Simulation summary

cubic Nb1 Ni1 Sn1 (space group No. 216), at 1.5 GPa by r2SCAN+rVV10 → electronic DOS in a window of about ±0.2 eV centered on the Fermi energy 1.113 states/eV per atom, average band velocity magnitude at E_F 2.463 10⁵ m/s
cubic strontium metasilicate (space group No. 221) by HSE06 hybrid DFT → density ρ 5.595 g/cm³, avg. NN distance r_NN 1.976 Å, a-axis lattice constant 3.649 Å, mean bond length between the Si site and its 3 nearest neighbours 1.824 Å; vs experiment: SrSiO3 (monoclinic, C2/c): density 3.65 g/cm³
HfZrMoNi (space group P4mm) by vdW-DF2 → electronic DOS in a window of about ±0.2 eV centered on the Fermi energy 0.855 states/eV per atom, average band velocity magnitude at E_F 3.324 10⁵ m/s
trigonal Al1 Co2 Ge2 (space group No. 164), -2% biaxial strain in the (0001) plane by r2SCAN meta-GGA → electronic DOS in a window of about ±0.2 eV centered on the Fermi energy 0.326 states/eV per atom, strain energy 8.558 meV atom⁻¹, average in-plane stress (tensile positive) -5.543 GPa
triclinic H4 In3 Te4 Tl1 (space group No. 1) by rVV10 → volume 29.1 Å³ per atom
monoclinic Ag2 Ba2 S5 Se1 Y2 (space group No. 8) by DFT (PBEsol) → volume 24.1 Å³ per atom
TlCu2Bi (space group Pmmn) by N12 → electronic DOS in a window of about ±0.2 eV centered on the Fermi energy 0.381 states/eV per atom
monoclinic Ga1 I4 K2 Na1 (space group No. 10) by HSE03 → computed direct band gap 3.705 eV
LaAuGa6 (space group P4/mmm), +2% biaxial strain in the (100) plane by PET-OMat-S (machine-learned potential) → volume 20.7 Å³ per atom
orthorhombic Co1 O3 Sr2 (space group No. 71), on the lattice of Ca2CoO3 by rigid-ion Morse (force field) (remark: doubtful: it relaxed to a cell whose proportions differ from the given one's by over 8%) → lowest zone-centre optic mode frequency (negative when imaginary) 62.10 cm⁻¹
hexagonal Ta4 V3 (space group No. 191) by SevenNet-l3i5 (machine-learned potential) → E_form -0.08 eV atom⁻¹
TiP-type zirconium monoarsenide, at 5 GPa by r2SCAN meta-GGA → intrinsic resistivity at 300 K 31.7 μΩ·cm; vs experiment: ZrAs (P63/mmc) at ambient pressure: resistivity 393 μΩ cm (powder, 300 K, four-lead)
monoclinic Ge3 S1 Se2 Sn2 Te2 (space group No. 8) by DFT-LDA → computed bandgap 0.00 eV
rhombohedral As2 Cd1 Ge2 (space group No. 166) by rev-vdW-DF2 → E_form 0.01 eV atom⁻¹
rhombohedral Al1 Bi1 Hg2 O6 (space group No. 146) by r2SCAN meta-GGA → lowest zone-centre optic mode frequency (negative when imaginary) 56.77 cm⁻¹
monoclinic Br1 Cl1 Ge1 H2 O2 Sr1 (space group No. 8) by r2SCAN meta-GGA (remark: doubtful) → hole effective mass (harmonic mean over directions) 2.368 m_e